First-principles data

trigonal SrMgZn$_{2}$Si$_{2}$ [P$\bar{3}$m1, trigonal]; DFT (PBEsol); B$_{0}$: 59 GPa
Co3Al4 [R-3m]; PET-OMat-S (machine-learned potential); B$_{0}$: 145 GPa
orthorhombic ZrTa$_{2}$MoS$_{8}$ [Pmm2, orthorhombic]; r²SCAN+D3(BJ); B$_{0}$: 52 GPa
MgLaPd4In2 [R-3m]; DFT (PBEsol); B$_{0}$: 98 GPa
orthorhombic Au$_{2}$AlGaS$_{4}$ [I222, orthorhombic]; vdW-DF2; B$_{0}$: 24 GPa
Hf6N5 [C2/m]; PET-MAD-S 1.6 (machine-learned potential); B$_{0}$: 220 GPa
tetragonal TiZnBi [I4/mmm, tetragonal]; DFT (PBEsol); B$_{0}$: 75 GPa
monoclinic B$_{8}$As$_{3}$P$_{5}$ [Cm, monoclinic]; PET-MAD-S 1.6 (machine-learned potential); B$_{0}$: 156 GPa
CsNaPo [P4/nmm]; DFT (PBEsol); B$_{0}$: 15 GPa
FeCoPt [I4mm]; DFT (PBEsol); B$_{0}$: 231 GPa
open-framework Si (Si24); DFT (r2SCAN); B$_{0}$: 84 GPa [observed: bulk modulus 91 GPa (powder, synchrotron X-ray diffraction in a diamond anvil cell)]
YAgSnPbS4 [P2/m]; DFT (PBEsol); B$_{0}$: 70 GPa
monoclinic Cu$_{2}$BiO$_{3}$ [P2$_{1}$/c, monoclinic]; DFT (r2SCAN); B$_{0}$: 94 GPa
tetragonal Nb$_{3}$WMo$_{4}$ [P4/mmm, tetragonal]; PET-OMat-S (machine-learned potential); B$_{0}$: 227 GPa
monoclinic Ba$_{8}$AuIn$_{2}$ [C2/m, monoclinic]; PET-MAD-S 1.6 (machine-learned potential); B$_{0}$: 17 GPa
WRhPtNi [I-4m2]; DFT (PBEsol); B$_{0}$: 307 GPa
orthorhombic ScPdIn$_{2}$ [Cmcm, orthorhombic]; MACE-MPA-0 (machine-learned potential); B$_{0}$: 85 GPa
monoclinic AgHgS [C2/m, monoclinic]; MACE-MPA-0 (machine-learned potential) (remark: doubtful: it relaxed to a cell whose proportions differ from the given one's by over 8%); B$_{0}$: 15 GPa
tetragonal MnFe$_{4}$ [I4/mmm, tetragonal]; PET-OMat-S (machine-learned potential); B$_{0}$: 165 GPa
tetragonal BaAg$_{2}$BiAs [P4/nmm, tetragonal]; DFT (r2SCAN); B$_{0}$: 56 GPa
TiWO5 [Cm]; PET-OMat-S (machine-learned potential); B$_{0}$: 157 GPa
hexagonal ZrPtZn [P$\bar{6}$2m, hexagonal]; PET-MAD-S 1.6 (machine-learned potential); B$_{0}$: 151 GPa
trigonal La$_{3}$In$_{2}$Ge [P$\bar{3}$m1, trigonal]; PET-MAD-S 1.6 (machine-learned potential); B$_{0}$: 55 GPa
Ba4Pt8AsP3 [C222]; PET-MAD-S 1.6 (machine-learned potential); B$_{0}$: 88 GPa